HSE06 hybrid DFT predicts that a P dopant on a S site (P_S) (site 2 of 4) in a sheet of S4 Se2 Sn3 (1 in 12) (remark: doubtful) has an electron affinity of 5.98 eV.
SCAN gives trigonal C1 Hf1 N1 Zr1 (P3m1) a calculated band gap of 0.00 eV.
PET-MAD-S 1.6 (machine-learned potential) predicts that a Ta dopant on a Zr site (Ta_Zr) in monoclinic Pt3 Si4 Zr1 (Pm) (under -3% of biaxial strain in the (001) plane (on the ordered crystal's own axes), 1 in 4) has a substitution energy of 0.36 eV.
DFT (PBE) gives the (100) surface of Mo2Ga5 (P4/mbm) (4.6 Å film) a mean distance to the nearest neighbour of 2.551 Å, a distance between the film's outermost nuclei of 4.642 Å and a shortest distance between two atoms of 2.513 Å.
HSE06 hybrid DFT gives the (001) monoclinic O4 Ti1 Zr1 surface (P2/c) (10.2 Å film) an electron affinity of 3.17 eV.
DFT (PBE) predicts that the (100) monoclinic AlNbO4 surface (17.4 Å film) (remark: doubtful: it includes the strain energy of another functional's geometry) has a surface energy of 1.38 J/m².
HSEsol gives Al3GaPAs2Sb (Cm) (remark: doubtful: it includes the strain energy of another functional's geometry) an energy of mixing from Ga4PAs2Sb and Al4PAs2Sb in the Cm structure of 1.311 meV/atom.
MACE-MPA-0+D3(BJ) (machine-learned potential) gives the (100) tetragonal Ca1 Hf1 O2 Te1 surface (I4mm) (7.6 Å film) a surface energy of 0.97 J/m².
DFT-LDA gives a two-dimensional (2D) nanosheet of hexagonal O2 Sn1 (P6_3mc) (5 layers) (remark: doubtful) an ionization potential of 8.78 eV. In the lab, O2 Sn1 (rutile, P42/mnm) shows an ionisation energy of 8.5 eV.
HSE06 hybrid DFT predicts that a sheet of Sb3GaSe3STe2 (remark: doubtful) has an electron affinity of 4.43 eV.
DFT-LDA gives monoclinic Al1 As3 In4 P2 (Cm) a volume of 25.3 Å³ per atom.
DFT-LDA predicts that the (100) tetragonal Br1 Cl1 Ti1 surface (P4/nmm) (4.6 Å film) has a surface energy of 0.37 J/m².
DFT-LDA gives the (11-20) delafossite PdCoO2 surface (R-3m) (7.0 Å film) a work function of 5.04 eV. In experiments on PdCoO2 (R-3m), the work function is 7.8 eV (single crystal, (0001) face, scanning tunnelling microscopy).
DFT (PBEsol) gives a Te dopant on a Br site (Te_Br) in rhombohedral Br1 Cl3 K4 (R-3m) (1 in 4) a net spin moment of the cell of 1 μB.
DFT (PBE) gives Sn substituting for In in Au3AgIn (P3m1) (1 in 6) a density of states within about 0.4 eV of the Fermi level of 0.337 states/eV per atom.
DFT (PBE) predicts that Li2CdZnP2 (R3m) has a volume of 17.5 Å³ per atom.
DFT (PBEsol) predicts that the (001) monoclinic Mg1 O3 Si1 surface (C2/m) (11.0 Å film) has a surface energy of 1.58 J/m².
SCAN gives a Na dopant on a Zr site (Na_Zr) in tetragonal Co2 In1 Zr2 (P4/mbm) (25% Na) a density of states within about 0.4 eV of the Fermi level of 0.609 states/eV per atom, a spin polarisation near the Fermi level of -4.10 %, a net spin moment of the cell of 4.1 μB and a largest spin moment on one atom of 1.402 μB.
PBE+D3(BJ) predicts that a sheet of MoW2S6 (Cm) (1 layer) has a calculated smallest direct gap of 1.777 eV.
PBE+D3(BJ) predicts that rhombohedral Al3 In5 P8 (R3m) has a calculated widest gap near the Fermi level of 1.179 eV and a calculated gap between filled and empty levels of 1.179 eV.
HSE06@PBE gives orthorhombic MgSiN2 (Pna2_1) a calculated smallest direct gap of 6.010 eV. Measurements on MgSiN2 (Pna21) find a smallest direct gap of 6.35 eV (film, optical transmittance).
r2SCAN meta-GGA predicts that monoclinic Al1 Nb1 O8 Ta1 Y1 (P2) has a calculated band gap of 3.83 eV.
DFT (PBE) gives the (10-10) wurtzite CdSe surface (7.6 Å film) a mean distance to the nearest neighbour of 2.602 Å, a distance between the film's outermost nuclei of 5.591 Å and a shortest distance between two atoms of 2.559 Å.
DFT (PBEsol) predicts that a neutral F monovacancy (V_F) in fluorite CaF2 (24-atom cell) has a calculated widest gap near the Fermi level of 5.556 eV and a calculated gap between filled and empty levels of 0.781 eV. In the lab, undoped CaF2 (Fm-3m) shows a band gap of 12.0 eV.